{"formula": "intermetallic HfCd3", "sg": "I4/mmm", "xc": "RPBE", "electronic density of states near the Fermi level (within about 0.2 eV) [states/eV per atom]": 0.729, "mean carrier speed at the Fermi energy [10⁵ m/s]": 4.468}
{"formula": "intermetallic Ag2CuRu", "sg": "P3m1", "xc": "GGA-PBEsol", "electronic density of states near the Fermi level (within about 0.2 eV) [states/eV per atom]": 0.811, "mean carrier speed at the Fermi energy [10⁵ m/s]": 4.014, "Voigt–Reuss–Hill shear modulus [GPa]": 55.31, "E_VRH [GPa]": 149.7, "elastic stiffness c11 [GPa]": 278.4, "elastic stiffness c12 [GPa]": 160.5}
{"formula": "L10 AuCu", "sg": "P4/mmm", "xc": "GGA-PBEsol", "electronic density of states near the Fermi level (within about 0.2 eV) [states/eV per atom]": 0.305, "mean carrier speed at the Fermi energy [10⁵ m/s]": 10.80, "intraband plasma frequency ω_p (isotropic average) [eV]": 8.271, "Drude plasma frequency for light polarized in the basal plane [eV]": 8.223, "ħω_p,c [eV]": 8.366, "directionally averaged resistivity–mean free path product [10⁻¹⁶ Ω m²]": 8.167}
{"formula": "In", "sg": "I4/mmm", "case": "+2.4% uniaxial strain along [100]", "xc": "PBE+D3", "electronic density of states near the Fermi level (within about 0.2 eV) [states/eV per atom]": 0.454, "mean carrier speed at the Fermi energy [10⁵ m/s]": 14.61, "intraband plasma frequency ω_p (isotropic average) [eV]": 10.44, "directionally averaged resistivity–mean free path product [10⁻¹⁶ Ω m²]": 7.089, "measured": "unstrained In (I4/mmm): plasma energy = 10.9 eV (unrestricted Drude plus two-Lorentz fit)"}
{"formula": "intermetallic Li3Au", "sg": "Fm-3m", "xc": "r2SCAN+D3(BJ)", "electronic density of states near the Fermi level (within about 0.2 eV) [states/eV per atom]": 0.302, "mean carrier speed at the Fermi energy [10⁵ m/s]": 7.711}
{"formula": "intermetallic W2RuAl5", "sg": "P4/mmm", "xc": "LAK", "electronic density of states near the Fermi level (within about 0.2 eV) [states/eV per atom]": 0.506}
{"formula": "intermetallic IrAl3", "sg": "P63/mmc", "case": "-4.5% biaxial strain in the (0001) plane, other dimensions held", "xc": "GGA-PBEsol", "electronic density of states near the Fermi level (within about 0.2 eV) [states/eV per atom]": 0.234, "strain energy per atom [meV/atom]": 98.74, "average in-plane normal stress (+ tensile, − compressive) [GPa]": -25.82}
{"formula": "tetragonal YC2", "sg": "I4/mmm", "case": "-1% uniaxial strain along [001]", "xc": "r²SCAN", "electronic density of states near the Fermi level (within about 0.2 eV) [states/eV per atom]": 0.241, "mean carrier speed at the Fermi energy [10⁵ m/s]": 9.725, "intraband plasma frequency ω_p (isotropic average) [eV]": 7.007, "Drude plasma frequency for light polarized in the basal plane [eV]": 6.426, "ħω_p,c [eV]": 8.043, "directionally averaged resistivity–mean free path product [10⁻¹⁶ Ω m²]": 10.62}
{"formula": "D022 Ga3Ta", "xc": "optB88-vdW", "electronic density of states near the Fermi level (within about 0.2 eV) [states/eV per atom]": 0.229}
{"formula": "C15 W2Zr", "xc": "GGA-PBEsol", "electronic density of states near the Fermi level (within about 0.2 eV) [states/eV per atom]": 0.465, "intraband plasma frequency ω_p (isotropic average) [eV]": 4.710, "directionally averaged resistivity–mean free path product [10⁻¹⁶ Ω m²]": 14.27}
{"formula": "B2 CuPd", "sg": "Pm-3m", "case": "at 20 GPa", "xc": "r²SCAN", "remark": "doubtful", "electronic density of states near the Fermi level (within about 0.2 eV) [states/eV per atom]": 0.555}
{"formula": "gray tin (tin)", "xc": "GGA-PBEsol", "electronic density of states near the Fermi level (within about 0.2 eV) [states/eV per atom]": 0.068, "Voigt–Reuss–Hill shear modulus [GPa]": 22.11, "E_VRH [GPa]": 56.49, "elastic stiffness c11 [GPa]": 62.87, "elastic stiffness c12 [GPa]": 31.99, "elastic stiffness c44 [GPa]": 28.13, "measured": "C11 = 69 GPa (cubic, single crystal), C12 = 33 GPa (inelastic neutron scattering data), C44 = 36.2 GPa (semiconducting form); Sn (I41/amd): Young's modulus = 49.9 GPa (cast); Sn (tetragonal, I41/amd): shear modulus = 18.4 GPa"}
{"formula": "TaVC (tantalum vanadium carbide)", "sg": "P3m1", "xc": "WC", "electronic density of states near the Fermi level (within about 0.2 eV) [states/eV per atom]": 0.389, "mean carrier speed at the Fermi energy [10⁵ m/s]": 2.595}
{"formula": "intermetallic WMo3", "sg": "P4/mmm", "xc": "GGA-PBE", "electronic density of states near the Fermi level (within about 0.2 eV) [states/eV per atom]": 0.577, "mean carrier speed at the Fermi energy [10⁵ m/s]": 5.915}
{"formula": "Be", "sg": "P63/mmc", "xc": "r²SCAN", "electronic density of states near the Fermi level (within about 0.2 eV) [states/eV per atom]": 0.056, "intraband plasma frequency ω_p (isotropic average) [eV]": 5.903, "Drude plasma frequency for light polarized in the basal plane [eV]": 6.323, "ħω_p,c [eV]": 4.955, "directionally averaged resistivity–mean free path product [10⁻¹⁶ Ω m²]": 19.06, "product of resistivity and electron mean free path in the ab plane [10⁻¹⁶ Ω m²]": 17.02}
{"formula": "TiNbB (titanium niobium boride)", "sg": "P3m1", "case": "on the lattice of TiNbC", "xc": "r²SCAN", "electronic density of states near the Fermi level (within about 0.2 eV) [states/eV per atom]": 0.637, "mean carrier speed at the Fermi energy [10⁵ m/s]": 2.894, "intraband plasma frequency ω_p (isotropic average) [eV]": 3.509, "Drude plasma frequency for light polarized in the basal plane [eV]": 4.028, "directionally averaged resistivity–mean free path product [10⁻¹⁶ Ω m²]": 13.43, "product of resistivity and electron mean free path in the ab plane [10⁻¹⁶ Ω m²]": 10.39}
{"formula": "CaSn2Sb2", "sg": "P-3m1", "case": "on the lattice of CaZn2Sb2", "xc": "GGA-PBEsol", "electronic density of states near the Fermi level (within about 0.2 eV) [states/eV per atom]": 0.508}
{"formula": "CsIn", "sg": "Fd-3m", "xc": "GGA-PBEsol", "remark": "doubtful", "electronic density of states near the Fermi level (within about 0.2 eV) [states/eV per atom]": 0.184}
{"formula": "fcc iridium", "xc": "LDA", "electronic density of states near the Fermi level (within about 0.2 eV) [states/eV per atom]": 0.891, "mean carrier speed at the Fermi energy [10⁵ m/s]": 8.074, "intraband plasma frequency ω_p (isotropic average) [eV]": 10.78, "directionally averaged resistivity–mean free path product [10⁻¹⁶ Ω m²]": 3.684, "measured": "Ir (Fm-3m): product of resistivity and mean free path = 3.8 10⁻¹⁶ Ω m² (film, 295 K, by Fuchs' model, Fuchs-Sondheimer fit of resistivity against thickness)"}
{"formula": "intermetallic RuIr", "sg": "P-6m2", "xc": "GGA-PBEsol", "electronic density of states near the Fermi level (within about 0.2 eV) [states/eV per atom]": 0.881, "Voigt–Reuss–Hill shear modulus [GPa]": 183.0, "E_VRH [GPa]": 471.9, "elastic stiffness c11 [GPa]": 664.5, "elastic stiffness c12 [GPa]": 223.0, "elastic stiffness c13 [GPa]": 215.7}
{"formula": "Ti2HfC3 (titanium hafnium carbide)", "sg": "I4/mmm", "xc": "LDA", "electronic density of states near the Fermi level (within about 0.2 eV) [states/eV per atom]": 0.139, "Voigt–Reuss–Hill shear modulus [GPa]": 191.8, "E_VRH [GPa]": 465.2, "elastic stiffness c11 [GPa]": 521.1, "elastic stiffness c12 [GPa]": 166.3, "elastic stiffness c13 [GPa]": 118.2}
{"formula": "TiMoN (titanium molybdenum nitride)", "sg": "I-4m2", "xc": "r²SCAN", "electronic density of states near the Fermi level (within about 0.2 eV) [states/eV per atom]": 0.463}
{"formula": "hcp Ag", "sg": "P63/mmc", "case": "+3% uniaxial strain along [1-100]", "xc": "GGA-PBE", "electronic density of states near the Fermi level (within about 0.2 eV) [states/eV per atom]": 0.285, "mean carrier speed at the Fermi energy [10⁵ m/s]": 13.03}
{"formula": "WVC2 (tungsten vanadium carbide)", "sg": "R3m", "xc": "GGA-PBEsol", "electronic density of states near the Fermi level (within about 0.2 eV) [states/eV per atom]": 0.596, "mean carrier speed at the Fermi energy [10⁵ m/s]": 3.951, "Voigt–Reuss–Hill shear modulus [GPa]": 55.75, "E_VRH [GPa]": 155.3, "elastic stiffness c11 [GPa]": 309.9, "elastic stiffness c12 [GPa]": 201.2}
{"formula": "A15 V3Pt", "sg": "Pm-3n", "xc": "revPBE", "electronic density of states near the Fermi level (within about 0.2 eV) [states/eV per atom]": 1.363}
{"formula": "Ta2WN3 (tantalum tungsten nitride)", "sg": "P-62m", "xc": "r2SCAN+SOC", "electronic density of states near the Fermi level (within about 0.2 eV) [states/eV per atom]": 0.409, "intraband plasma frequency ω_p (isotropic average) [eV]": 4.329, "Drude plasma frequency for light polarized in the basal plane [eV]": 3.717, "ħω_p,c [eV]": 5.346, "directionally averaged resistivity–mean free path product [10⁻¹⁶ Ω m²]": 12.74, "product of resistivity and electron mean free path in the ab plane [10⁻¹⁶ Ω m²]": 16.68}
{"formula": "intermetallic Ag3Au", "sg": "Fm-3m", "xc": "GGA-PBEsol", "electronic density of states near the Fermi level (within about 0.2 eV) [states/eV per atom]": 0.271, "mean carrier speed at the Fermi energy [10⁵ m/s]": 12.82, "elastic stiffness c11 [GPa]": 119.4, "elastic stiffness c12 [GPa]": 132.4, "elastic stiffness c44 [GPa]": 71.24}
{"formula": "NbTa2CN2", "sg": "P3m1", "xc": "GGA-PBE", "electronic density of states near the Fermi level (within about 0.2 eV) [states/eV per atom]": 0.424}
{"formula": "Ti2AlN (titanium aluminum nitride)", "sg": "P63/mmc", "case": "at 10 GPa", "xc": "GGA-PBE", "electronic density of states near the Fermi level (within about 0.2 eV) [states/eV per atom]": 0.449}
{"formula": "rutile-type osmium dioxide", "case": "-4.5% biaxial strain in the (110) plane, other dimensions held", "xc": "r²SCAN", "electronic density of states near the Fermi level (within about 0.2 eV) [states/eV per atom]": 0.402, "intraband plasma frequency ω_p (isotropic average) [eV]": 3.829, "directionally averaged resistivity–mean free path product [10⁻¹⁶ Ω m²]": 14.21, "strain energy per atom [meV/atom]": 133.4, "average in-plane normal stress (+ tensile, − compressive) [GPa]": -50.20}
{"formula": "WHfCN", "sg": "P3m1", "xc": "GGA-PBEsol", "electronic density of states near the Fermi level (within about 0.2 eV) [states/eV per atom]": 0.365, "mean carrier speed at the Fermi energy [10⁵ m/s]": 3.661, "Voigt–Reuss–Hill shear modulus [GPa]": 195.3, "E_VRH [GPa]": 484.3, "elastic stiffness c11 [GPa]": 564.7, "elastic stiffness c12 [GPa]": 201.9}
{"formula": "AgSb", "sg": "P3m1", "xc": "r²SCAN", "remark": "doubtful", "electronic density of states near the Fermi level (within about 0.2 eV) [states/eV per atom]": 0.380, "mean carrier speed at the Fermi energy [10⁵ m/s]": 9.078}